1. PtAu (space group R-3m): rSCAN calculated electronic band gap 0.0 eV; vs observed: Au0.5Pt0.5 (alloy): band gap = 0 eV (metallic, no gap)
2. Sn2CGe (space group Pm): PET-OMat-S (machine-learned potential) cell volume per atom 20 Å³/atom
3. Ge2BC2 (space group I4/mmm): r2SCAN meta-GGA mean density of states in a window of roughly ±0.2 eV centred on EF 0.149 states/eV per atom
4. NiAs2O6 (space group P-31m): LDA+U largest local magnetic moment (spin contribution) 1.752 μ_B; vs observed: ordered moment = 2.11 μB (for Ni, neutron powder diffraction)
5. Ga2Sb2SeTe5 (space group Cm): PBE+D3(BJ) mean density of states in a window of roughly ±0.2 eV centred on EF 0.358 states/eV per atom
6. Sc3In2N5 (space group R-3m), -2.4% biaxial strain in the (0001) plane: PET-OMAD-S (machine-learned potential) cell volume per atom 11 Å³/atom
7. Pb2RuSnO6 (space group C2/m): DFT (PBEsol) Pb-site bond length averaged over the 5 nearest neighbours 2.541 Å
8. La2RuInO6 (space group Fm-3m): DFT-LDA formation enthalpy -2.5 eV/atom
9. Cd2SeTe (space group P-4m2): bond-order (force field) cell volume per atom 31 Å³/atom
10. SnO2 (stannic oxide) (space group P3_221): GLLB-SC average electron effective mass 0.40 m_0; vs observed: SnO2 (P42/mnm): electron mass = 0.3 m_e (density-of-states)
11. Ba2ZrSnO6 (space group Fm-3m), +1.5% uniaxial strain along [111]: optB88-vdW (remark: doubtful) orientationally averaged effective hole mass (harmonic average) 1.286 m_0
12. Hg2SSe (space group P3m1), biaxial ε∥ = +3%, (0001) plane: Stillinger-Weber (force field) strain energy Es 14.16 meV per atom, average in-plane stress (tensile positive) 2.786 GPa
13. CuH4VO4 (space group P-1): rVV10 minimum optical phonon frequency ω_min at the Γ point (imaginary modes negative) 94.15 cm-1
14. Al2PAs (space group R3m), at p = 0.5 GPa: DFT (PBE) minimum optical phonon frequency ω_min at the Γ point (imaginary modes negative) 89.30 cm-1, mean electronic dielectric constant ε∞ 8.762
15. ZnSnN2 (zinc tin nitride) (space group P-6m2), lattice fixed to that of ZnGeN2: PBE+D3(BJ) mean density of states in a window of roughly ±0.2 eV centred on EF 0.226 states/eV per atom
16. NbW2S6, two-dimensional crystal: DFT-LDA work function 6.0 eV
17. Ga3AlN4 (space group Pm), biaxial ε∥ = -1.5%, (001) plane: DFT (PBEsol) distance from gallium to the furthest atom in its first coordination sphere 1.952 Å, out-of-plane strain ε⊥ for the (001) orientation 1.000 %
18. Rh3Si2 (space group P-3m1), biaxial ε∥ = +2%, (0001) plane: MACE-MPA-0 (machine-learned potential) minimum optical phonon frequency ω_min at the Γ point (imaginary modes negative) 162.9 cm-1
19. TiNbAl6 (space group C2/m), (100)-plane biaxial strain: -3.6%, cell clamped out of plane: DFT (PBEsol) mean nearest-neighbor separation 2.598 Å, shortest center-to-vertex distance in the Al coordination polyhedron 2.584 Å, distance from aluminum to the furthest atom in its first coordination sphere 2.856 Å
20. Mg2GaAl3O8 (space group C2/m), biaxial ε∥ = -2.4%, (100) plane: MACE-MPA-0 (machine-learned potential) strain energy Es 11.64 meV per atom, average in-plane stress (tensile positive) -8.179 GPa
21. Hg3S2Se (space group Imm2): DFT (PBEsol) incompressibility 57 GPa
22. Ru5Pt3 (space group P-6m2), +2% biaxial strain in the (0001) plane, other dimensions held: DFT (PBEsol) mean density of states in a window of roughly ±0.2 eV centred on EF 1.168 states/eV per atom, strain energy Es 24.44 meV per atom, average in-plane stress (tensile positive) 13.29 GPa
23. Hf3MoN2 (space group Amm2), +3.6% axial strain in the [001] direction: DFT (PBE) mean density of states in a window of roughly ±0.2 eV centred on EF 0.554 states/eV per atom, strain energy Es 18.13 meV per atom, applied uniaxial stress (σ > 0 for tension) 10.69 GPa
24. Fe (iron) (space group I4/mmm), biaxial ε∥ = -1.2%, (110) plane: MEAM (force field) cell volume per atom 11 Å³/atom; vs observed: unstrained Fe (Im-3m): volume = 11.76 Å³/atom (298 K, diffraction)
25. HfTa2TiO8 (space group Pm), at p = 8 GPa: HSE06 hybrid DFT largest local magnetic moment (spin contribution) 0.856 μ_B
26. C14 TiFe2, (0001)-plane biaxial strain: -4.5%, cell clamped out of plane: SevenNet-l3i5 (machine-learned potential) strain energy Es 27.55 meV per atom, average in-plane stress (tensile positive) -14.84 GPa
27. MgScLuGe2 (space group Cmmm), lattice fixed to that of MgCeLuGe2: DFT (PBEsol) mean nearest-neighbor separation 2.749 Å, Sc-site bond length averaged over the 15 nearest neighbours 3.338 Å
28. LaFeGa3 (space group P6_3/mmc): DFT (PBE) largest local magnetic moment (spin contribution) 1.980 μ_B
29. Tm2Cr5Ni12 (space group R-3m): DFT (PBE) formation enthalpy -0.1 eV/atom
30. YScN2 (space group P4/mmm): DFT (PBEsol) shear modulus (VRH average) 141.2 GPa, polycrystalline Young's modulus (Hill) 338.2 GPa, C11 372.4 GPa, C12 93.63 GPa, C13 91.50 GPa, C33 380.7 GPa
31. SnPtS4 (space group P2/m): PBE+D3(BJ) calculated direct gap Eg,dir 1.060 eV
32. Pb2HfTiO6 (space group P4mm): SevenNet-l3i5 (machine-learned potential) minimum optical phonon frequency ω_min at the Γ point (imaginary modes negative) -65.19 cm-1